Computed values

[PET-OMAD-S (machine-learned potential)] C3Nb2V2 [R3m] (remark: without LO-TO splitting): highest Γ-point phonon frequency = 657 cm^-1
[DFT (r2SCAN)] AgCd2InSe4 [I-42m] (remark: without LO-TO splitting): highest Γ-point phonon frequency = 204 cm^-1
[DFT (PBEsol)] CdSn2As2 [R-3m], +4.5% shear strain between [11-20] and [1-100] (remark: without LO-TO splitting): highest Γ-point phonon frequency = 178 cm^-1
[DFT (PBEsol)] Cu2GaZr [Fm-3m], -0.75% uniaxial strain along [111] (remark: without LO-TO splitting): highest Γ-point phonon frequency = 216 cm^-1
[DFT (PBEsol)] C4NbTaV2 [P2/m] (remark: without LO-TO splitting): highest Γ-point phonon frequency = 713 cm^-1
[DFT (PBEsol)] MnO7P2Zn [C2] (remark: without LO-TO splitting): highest Γ-point phonon frequency = 1078 cm^-1
[PET-OMat-S (machine-learned potential)] Al2In2P3Sb [Amm2] (remark: without LO-TO splitting): highest Γ-point phonon frequency = 400 cm^-1
[hybrid DFT (HSE06)] InPdPtSc [F-43m] (remark: without LO-TO splitting): highest Γ-point phonon frequency = 218 cm^-1
[PET-MAD-S 1.6 (machine-learned potential)] CdGa3Rh2 [Fmmm] (remark: without LO-TO splitting): highest Γ-point phonon frequency = 291 cm^-1
[DFT (PBEsol)] AlMgPdZr [F-43m] (remark: without LO-TO splitting): highest Γ-point phonon frequency = 303 cm^-1
[PET-OMAD-S (machine-learned potential)] Pd5Ag3 [Cmmm], -0.8% uniaxial strain along [010] (remark: without LO-TO splitting): highest Γ-point phonon frequency = 210 cm^-1
[hybrid DFT (HSE06)] Mg4CuGa [I422] (remark: without LO-TO splitting): highest Γ-point phonon frequency = 251 cm^-1
[DFT (PBEsol)] Al5InSb6 [P3m1] (remark: without LO-TO splitting): highest Γ-point phonon frequency = 323 cm^-1
[DFT (r2SCAN)] Zr4Mo4Al3Ga [Amm2] (remark: without LO-TO splitting): highest Γ-point phonon frequency = 365 cm^-1
[DFT (PBEsol)] Cu2ZnSiS2Se2 [Fmm2] (remark: without LO-TO splitting): highest Γ-point phonon frequency = 452 cm^-1
[DFT (PBEsol)] cubic aluminum nitride [F-43m], -3% uniaxial strain along [110] (remark: without LO-TO splitting): highest Γ-point phonon frequency = 678 cm^-1 [experiment: AlN (F-43m): highest zone-centre phonon 646 cm⁻¹ (film, infrared spectroscopic ellipsometry)]